DFT (PBEsol) run on S5Se2Sn4Te in Cm finished: average volume per atom = 25.2 A^3/atom
DFT (PBE) run on Si2VW in Pmm2, under biaxial strain of +2.4% in the (010) plane finished: d_max from V to its first coordination shell = 2.499 Å, out-of-plane strain ε⊥ for the (010) orientation = -2.660 %
DFT (PBE) run on HfO8TiZr2 in I-42m, under biaxial strain of +1.5% in the (110) plane finished: calculated energy gap = 3.37 eV
PET-MAD-S 1.6 (machine-learned potential) run on BaPtSi3 in I4mm, -1% uniaxial deformation along [001] finished: lowest zone-center optical phonon frequency (negative if imaginary) = 115.7 cm-1
PET-MAD-S 1.6 (machine-learned potential) run on simple cubic Sb, initial space group: Pm-3m finished: average volume per atom = 29.3 A^3/atom [experiment: volume = 31.55 Å³/atom (diffraction)]
DFT (PBE) run on CdN2Zr in R-3m finished: stiffness matrix element C33 = 257.0 GPa, stiffness matrix element C44 = 19.55 GPa, Poisson's ratio (Voigt–Reuss–Hill average) = 0.351
MACE-MPA-0 (machine-learned potential) run on InO4PdPr in I4mm (remark: without LO-TO splitting) finished: ω_max(Γ) = 598 cm-1
DFT (LDA) run on InSbSe2Te, 2D sheet finished: mean NN distance = 2.774 Å, z_max − z_min of the atomic positions = 6.964 Å, length of lattice vector a = 4.021 Å, unit-cell parameter b = 6.936 Å, ⟨d⟩ from the In site to its 6 NNs = 2.878 Å
DFT (PBE) run on RbCuMnS2 in I-4m2, -3% biaxial strain in the (001) plane finished: out-of-plane strain ε⊥ for the (001) orientation = 2.192 %
LDA (VWN) run on C5Ta4W in I4/m, +4.5% strain along [001], no Poisson relaxation finished: density of states N(E) averaged over approximately EF ± 0.2 eV = 0.379 states/eV per atom
DFT (PBEsol) run on Pd8Pb3Si in P-6m2, at 8 GPa finished: density of states N(E) averaged over approximately EF ± 0.4 eV = 0.426 states/eV per atom
vdW-DF-cx run on ZnGeN2 in Ima2 (remark: doubtful: it includes the strain energy of another functional's geometry) finished: E_f = 0.19 eV/atom
DFT (PBE) run on MoW4 in C2/m, under biaxial strain of +0.8% in the (100) plane finished: average volume per atom = 16.1 A^3/atom
SevenNet-l3i5 (machine-learned potential) run on Cd2SSe in P3m1, under biaxial strain of +0.75% in the (0001) plane finished: average volume per atom = 28.3 A^3/atom
SevenNet-l3i5 (machine-learned potential) run on MoP in P-6m2, -1.2% biaxial strain in the (0001) plane finished: lowest zone-center optical phonon frequency (negative if imaginary) = 338.1 cm-1
PET-MAD-S 1.6 (machine-learned potential) run on CsCl-type TiZn, under biaxial strain of +1.6% in the (001) plane finished: elastic strain energy = 1.070 meV/atom, average in-plane normal stress (+ tensile, − compressive) = 0.795 GPa
mBJ run on 15R-CSi in R3m, under biaxial strain of +0.75% in the (0001) plane finished: calculated lowest direct bandgap = 4.238 eV [experiment: unstrained CSi (cubic, F-43m): smallest direct gap = 6.0 eV (300 K)]
RPBE run on OSb2Sr4 in I4/mmm, cell parameters taken from Ca4Sb2O finished: electron effective mass m* = 0.17 m0
B3LYP run on InS2Tl-III, under biaxial strain of +1% in the (11-20) plane finished: calculated energy gap = 1.23 eV [experiment: unstrained InS2Tl (layered, C2/c): band gap = 2.28 eV (fundamental absorption edge)]
PBEsol+SOC run on TaMo3S8, sheet, on the lattice of TaMo3Se8 finished: workfunction = 5.91 eV
DFT (LDA) run on hcp Co in P63/mmc, at 6 GPa finished: average volume per atom = 9.8 A^3/atom [experiment: Co (P63/mmc) at ambient pressure: volume = 11.08 Å³/atom (diffraction)]
GW (G0W0 from PBE) run on zinc-blende GeSi, +1.12% [110]/[001] shear strain finished: calculated lowest direct bandgap = 2.510 eV
HSE06@PBE run on HfSSe5Sn2, 2D sheet, uniaxial strain of +0.5% parallel to the shortest primitive vector (remark: doubtful) finished: IP = 6.48 eV
DFT (PBEsol) run on F6Li2NbV in R3, +2.25% [0001]/[11-20] shear strain (remark: doubtful) finished: reciprocal of the direction-averaged inverse hole effective mass = 2.870 m0, elastic strain energy = 0.618 meV/atom, shear stress τ = 0.888 GPa
DFT (PBEsol) run on AlCoO3 in R-3, at 3 GPa (remark: doubtful) finished: reciprocal of the direction-averaged inverse hole effective mass = 4.178 m0
HSEsol run on BaCaTi2O6 in P4mm finished: calculated lowest direct bandgap = 3.912 eV
DFT (PBE) run on BrClK2 in R-3m, under biaxial strain of +0.75% in the (0001) plane finished: calculated energy gap = 4.70 eV
PET-OMAD-S (machine-learned potential) run on AlGaInO6Sc in R3, +3% (0001) biaxial strain, out-of-plane dimension fixed finished: elastic strain energy = 27.42 meV/atom, average in-plane normal stress (+ tensile, − compressive) = 13.16 GPa
DFT (LDA) run on AlGaNP in P3m1, +3% strain along [0001], no Poisson relaxation finished: lowest zone-center optical phonon frequency (negative if imaginary) = 124.9 cm-1
PBE0@PBE run on alpha-Si3N4 in P31c, +0.8% uniaxial strain along [11-20] finished: calculated energy gap = 6.69 eV [experiment: unstrained Si3N4 (P31c): optical gap = 5.6 eV (powder, diffuse reflectance edge)]
DFT (PBEsol) run on Ge4NbTi in F222, under biaxial strain of -3% in the (001) plane finished: average volume per atom = 15.5 A^3/atom
hybrid DFT (HSE06) run on NbO5Ta in Pmn21 finished: calculated energy gap = 3.46 eV